| Formula | Symmetry | System | Method | Remark | Result | experiment |
|---|---|---|---|---|---|---|
| BrLiNV | No. 187 | external pressure of 4 GPa | PBE+D3(BJ) | - | a 2.988 Å; lattice parameter c 12.18 Å; density 5.355 g/cm³; average nearest-neighbour interatomic distance 2.176 Å | - |
| CoMo$_{2}$S$_{4}$ | No. 12 | -0.75% biaxial strain parallel to (010) | PBE | - | a 12.30 Å; length of lattice vector b 3.217 Å; lattice parameter c 5.876 Å; density 5.965 g/cm³; average nearest-neighbour interatomic distance 2.323 Å; minimum distance from Mo to its nearest neighbors 2.365 Å | CoMo2S4 (C2/m): a = 13.091, b = 3.277, c = 5.897 Å (diffraction, on the paper's own axes) |
| AlLa$_{2}$O$_{6}$Sc | No. 123 | external pressure of 6 GPa | PBEsol | - | a 3.889 Å; lattice parameter c 7.650 Å; density 6.399 g/cm³; average nearest-neighbour interatomic distance 2.049 Å; minimum distance from Al to its nearest neighbors 1.798 Å; maximum first-shell bond length around aluminum 1.944 Å | - |
| FeNiS$_{4}$ | No. 10 | -1% strain applied along the [100] axis | LDA | - | a 4.401 Å; length of lattice vector b 3.401 Å; lattice parameter c 5.371 Å; density 5.017 g/cm³; average nearest-neighbour interatomic distance 2.178 Å; minimum distance from S to its nearest neighbors 2.109 Å | - |
| PbTe$_{2}$Zn | No. 140 | - | r²SCAN | - | a 8.026 Å; lattice parameter c 7.112 Å; density 7.652 g/cm³; average nearest-neighbour interatomic distance 2.881 Å | - |
| Ta3Re7 | P3m1 | at 6 GPa | PBEsol | - | a 2.758 Å; lattice parameter c 23.18 Å; density 20.07 g/cm³; average nearest-neighbour interatomic distance 2.699 Å; minimum distance from Re to its nearest neighbors 2.653 Å; maximum first-shell bond length around rhenium 2.909 Å | - |
| CoGePd$_{5}$Si$_{2}$ | No. 38 | - | PBEsol | - | a 3.580 Å; length of lattice vector b 11.11 Å; lattice parameter c 6.201 Å; density 9.690 g/cm³; average nearest-neighbour interatomic distance 2.381 Å; minimum distance from Ge to its nearest neighbors 2.349 Å | - |
| ordered Sn$_{0.5}$Ge$_{0.5}$STe$_{0.5}$Se$_{0.5}$ | - | isolated sheet, uniaxial strain ε$_{yy}$ = +2%, y in-plane and ⊥ shortest lattice vector | PBE | - | a 3.635 Å; length of lattice vector b 13.24 Å; average nearest-neighbour interatomic distance 2.582 Å; distance between the outermost atomic planes 3.930 Å; minimum distance from Te to its nearest neighbors 2.840 Å; maximum first-shell bond length around tellurium 2.965 Å | - |
| CoLuSi$_{3}$ | No. 65 | - | PBE | - | a 3.885 Å; length of lattice vector b 21.00 Å; lattice parameter c 3.892 Å | - |
| ordered In$_{0.25}$Ga$_{0.25}$Al$_{0.5}$P | No. 8 | -3% biaxial strain parallel to (001) | PBEsol | - | a 12.66 Å; length of lattice vector b 3.815 Å; lattice parameter c 6.954 Å; density 3.624 g/cm³; average nearest-neighbour interatomic distance 2.348 Å; minimum distance from Ga to its nearest neighbors 2.313 Å | - |
| Fe$_{3}$Na$_{3}$O$_{8}$Te | No. 12 | - | PBE+U | - | a 10.99 Å; length of lattice vector b 6.225 Å; lattice parameter c 6.600 Å; lattice angle β of the conventional cell 123.1 degrees | - |
| GeS$_{2}$Sb$_{2}$Te$_{2}$ | No. 160 | - | rVV10 | - | a 4.140 Å; lattice parameter c 40.03 Å; density 5.328 g/cm³; average nearest-neighbour interatomic distance 2.867 Å; minimum distance from Sb to its nearest neighbors 2.921 Å; maximum first-shell bond length around antimony 3.021 Å | - |
| Ge$_{3}$NaP$_{3}$ | No. 26 | - | LDA | - | a 3.592 Å; length of lattice vector b 8.177 Å; lattice parameter c 10.20 Å; density 3.701 g/cm³; average nearest-neighbour interatomic distance 2.410 Å | a = 3.628, b = 8.407, c = 10.332 Å (93 K, diffraction, on the paper's own axes) |
| ordered W$_{0.5}$Mo$_{0.5}$O$_{3}$ | No. 74 | +3% biaxial strain parallel to (001) | r²SCAN | - | a 7.711 Å; length of lattice vector b 7.712 Å; lattice parameter c 7.842 Å; density 5.352 g/cm³; average nearest-neighbour interatomic distance 1.841 Å; minimum distance from W to its nearest neighbors 1.751 Å | - |
| Ba2CaIrO6 | Fm-3m | - | PBE | not the ground state | a 8.449 Å; density 6.640 g/cm³; average nearest-neighbour interatomic distance 2.190 Å | a = 8.364 Å (298 K, diffraction) |
| GeSbScTe$_{4}$ | No. 119 | +0.75% biaxial strain parallel to (001) | PBE | - | a 6.079 Å; lattice parameter c 11.90 Å; density 5.660 g/cm³; average nearest-neighbour interatomic distance 2.977 Å; minimum distance from Sc to its nearest neighbors 2.899 Å; maximum first-shell bond length around scandium 3.040 Å | - |
| InGa3Al2N6 | Cm | -0.5% biaxial strain in the (001) plane | PBE | - | a 11.91 Å; length of lattice vector b 3.223 Å; lattice parameter c 7.739 Å; density 5.345 g/cm³; average nearest-neighbour interatomic distance 1.942 Å; minimum distance from In to its nearest neighbors 2.100 Å | - |
| ordered Hf$_{0.5}$Zr$_{0.25}$Ti$_{0.25}$N | No. 65 | - | PBEsol | - | a 6.280 Å; length of lattice vector b 8.884 Å; lattice parameter c 3.147 Å; density 10.44 g/cm³; average nearest-neighbour interatomic distance 2.197 Å; minimum distance from N to its nearest neighbors 2.170 Å | - |
| BNb$_{4}$Ni$_{2}$ | No. 227 | - | PBE | - | a 11.83 Å | - |
| Ba$_{2}$O$_{6}$RuTi | No. 225 | - | PBE | - | a 8.047 Å; density 6.624 g/cm³; average nearest-neighbour interatomic distance 2.172 Å; minimum distance from Ba to its nearest neighbors 2.845 Å; maximum first-shell bond length around barium 2.845 Å | - |
| CuGaO2 | P3m1 | +0.5% biaxial strain in the (0001) plane | PBE+D3(BJ) | - | a 3.228 Å; lattice parameter c 15.59 Å; density 5.851 g/cm³; average nearest-neighbour interatomic distance 1.928 Å; minimum distance from Cu to its nearest neighbors 1.864 Å; maximum first-shell bond length around copper 2.133 Å | unstrained CuGaO2 (R-3m): density = 6.034 g/cm³ (X-ray) |
| MgCdZnO3 | Cm | at 4 GPa | PBEsol | - | a 11.00 Å; length of lattice vector b 3.288 Å; lattice parameter c 4.669 Å; density 5.428 g/cm³; average nearest-neighbour interatomic distance 1.985 Å; minimum distance from Mg to its nearest neighbors 1.943 Å | - |
| FeVO3 | R3c | -3% biaxial strain in the (0001) plane | r²SCAN | - | a 4.897 Å; lattice parameter c 13.98 Å; density 5.310 g/cm³; average nearest-neighbour interatomic distance 1.922 Å; minimum distance from Fe to its nearest neighbors 1.968 Å; maximum first-shell bond length around iron 2.120 Å | - |
| Cl$_{2}$GeI$_{2}$Pb | No. 166 | - | rev-vdW-DF2 | - | a 4.238 Å; lattice parameter c 38.53 Å; density 5.026 g/cm³; average nearest-neighbour interatomic distance 2.986 Å | - |